compound	space group	system	observed	theory	remark	result
Bi3YC6N12	R3, rhombohedral	-	-	DFT-PBEsol	-	mixing energy relative to Y2C3N6 and Bi2C3N6 in the R-3c structure -0.748 meV atom⁻¹
Hf2MgC	R-3m, rhombohedral	B-for-C substitution, 1 out of 13	-	DFT (LDA)	-	near-Fermi-level density of states (DOS, window half-width ≈ 0.4 eV) 0.469 states/eV per atom
Ta4FeCo	I422	(100) surface, 12.1 Å film	-	HISS	doubtful: it includes the strain energy of another functional's geometry	surface energy σ 3.21 J/m2
VTi2Si6	C222, orthorhombic	-	-	DFT-PBEsol	-	average volume per atom 13.3 Å3/atom
Ca6Li2NaN3Se3	C2/m, monoclinic	-	-	DFT (r2SCAN)	-	me* 0.41 m₀
Bi2Sn4P	R-3m, rhombohedral	-	-	DFT (r2SCAN)	-	a-axis length 4.303 Å; c lattice constant 37.71 Å; ρ 7.611 g/cc; average distance from each atom to its closest neighbor 2.937 Å; smallest interatomic separation 2.851 Å
CoGdBC	Cc, monoclinic	-	-	DFT-PBEsol	-	near-Fermi-level density of states (DOS, window half-width ≈ 0.4 eV) 0.575 states/eV per atom; spin polarization near the Fermi level 2.89 %; max. atomic spin moment ms 6.923 μB; mixing energy relative to GdCoC2 and GdCoB2 in the Cc structure -15.78 meV atom⁻¹
GaBiO3	Pcca, orthorhombic	(001) slab, 5.0 Å thick film	-	r2SCAN+SOC	-	calculated E_gap 2.19 eV
Sc5Ge3	P63/mcm, hexagonal	Hf-for-Sc substitution (8-fold site), 1 out of 20	-	hybrid DFT (HSE06)	-	near-Fermi-level density of states (DOS, window half-width ≈ 0.4 eV) 0.438 states/eV per atom
In2TlScCl6	R3, rhombohedral	Mg-for-Tl substitution, 1 out of 4	-	DFT (r2SCAN)	-	calculated widest band gap in the vicinity of the Fermi level 1.539 eV; calculated E_LUMO − E_HOMO 1.250 eV
SnZn5Y6	Immm, orthorhombic	-	-	SCAN+rVV10	-	near-Fermi-level density of states (DOS, window half-width ≈ 0.4 eV) 0.667 states/eV per atom
Mo3Ti	Immm, orthorhombic	(010) slab, 4.4 Å thick film	-	DFT-PBEsol	-	near-Fermi-level density of states (DOS, window half-width ≈ 0.2 eV) 1.452 states/eV per atom
PbTe2	I4/mcm	P substituting for Te, 1 in 16	-	mBEEF	-	ΔE_sub 0.88 eV
Ru5NiIr5Co	Imm2	-	-	PBEsol+DMFT	-	largest screened d-shell local moment in the paramagnetic phase 0.585 μB; largest instantaneous d-shell magnetic moment 1.617 μB; QP mass enhancement 1.308
GaB2P3	P3m1	Mg substituting for Ga (site 1 of 2), 1 in 8	-	vdW-DF3-opt1	doubtful: it includes the strain energy of another functional's geometry	ΔE_sub -0.09 eV
Zn6S5Se	C2, monoclinic	neutral Se-on-S antisite (site 3 of 3), 36 atoms per supercell	-	hybrid DFT (HSE06)	-	mean outward displacement of first-shell atoms from the defect site 0.086 Å; maximum atomic displacement in the host lattice 0.087 Å
ordered Si0.5Ge0.5	C2, monoclinic	neutral Si vacancy (site 1 of 3), Ge-rich environment, 30 atoms per supercell	-	DFT (r2SCAN)	-	defect formation energy 3.48 eV
HfZr2NbN4	P4/mmm	(110) surface, 6.7 Å film	-	HSE03	-	calculated E_gap 0.00 eV
CdSrH4F8	F222, orthorhombic	-	-	hybrid DFT (HSE06)	-	energy at which optical absorption first reaches 10 per micrometre 8.843 eV; reflectance R at λ = 589 nm 2.397 %; real part of the complex refractive index at 589 nm 1.366; extinction coefficient κ (λ = 589 nm) 0.000; real part of the complex refractive index at 193 nm 1.431; extinction coefficient κ (λ = 193 nm) 0.000
BaHOCl	Pnma, orthorhombic	neutral Cl vacancy, 32 atoms per supercell	-	DFT (r2SCAN)	-	total spin magnetic moment of the cell 1 μB; max. atomic spin moment ms 0.027 μB
La6PS5	C2/m, monoclinic	(010) slab, 12.4 Å thick film	-	r2SCAN+SOC	doubtful	near-Fermi-level density of states (DOS, window half-width ≈ 0.2 eV) 0.406 states/eV per atom
MnNaRb2F6	-	thin (100)-oriented layer, around 12 angstroms thick, outermost fluorine swapped out for bromine	-	HSE12	doubtful: the k-mesh, or the interpolation on it, may be too coarse	magnetic moment per atom 0.43 μB/atom
Bi2SeO6	Ccce, orthorhombic	-	-	r2SCAN+D3(BJ)-ATM	-	formation energy per atom -1.13 eV/atom
Pt2SnHfS8	P1, triclinic	neutral Cu at an interstitial site, relative to the pure elements, supercell of 24 atoms	-	r2SCAN+rVV10	doubtful: it includes the strain energy of another functional's geometry	defect formation energy 0.39 eV
VO2	P-1	(100) surface, 9.2 Å film	bulk VO2 (P-1): band gap 0.6 eV (infrared micro-reflectance and micro-ellipsometry)	hybrid DFT (HSE06)	-	calculated E_gap 1.56 eV
Sc4CNO2	I4/mmm, tetragonal	neutral O vacancy, 40 atoms per supercell	-	r2SCAN-L	-	near-Fermi-level density of states (DOS, window half-width ≈ 0.4 eV) 0.220 states/eV per atom
CrB-type YSi	Cmcm	In substituting for Si, 1 in 16	-	r2SCAN+SOC	doubtful: it includes the strain energy of another functional's geometry	ΔE_sub 0.88 eV
MoCaSr2O6	P21/c, monoclinic	K-for-Sr substitution, 1 out of 8	-	HSEsol	-	calculated E_LUMO − E_HOMO 2.089 eV; total spin magnetic moment of the cell 1 μB; max. atomic spin moment ms 0.619 μB
In5ZnCa	P4/mmm, tetragonal	Au-for-Zn substitution, 1 out of 4	-	WC	-	near-Fermi-level density of states (DOS, window half-width ≈ 0.4 eV) 0.433 states/eV per atom
PdSe6Cl2	P21/c, monoclinic	neutral Cl-on-Pd antisite, 36 atoms per supercell	-	PBE0-1/3	-	calculated E_LUMO − E_HOMO 1.562 eV; total spin magnetic moment of the cell 1 μB; max. atomic spin moment ms 0.261 μB
Ga6InSb7	P1, triclinic	neutral Ga vacancy (site 1 of 6), relative to the pure elements, supercell of 28 atoms	-	DFT (LDA)	doubtful: it includes the strain energy of another functional's geometry	defect formation energy 2.27 eV
Zr2NiCu	P21/m	(010) surface, 8.3 Å film	-	hybrid DFT (HSE06)	-	near-Fermi-level density of states (DOS, window half-width ≈ 0.2 eV) 0.631 states/eV per atom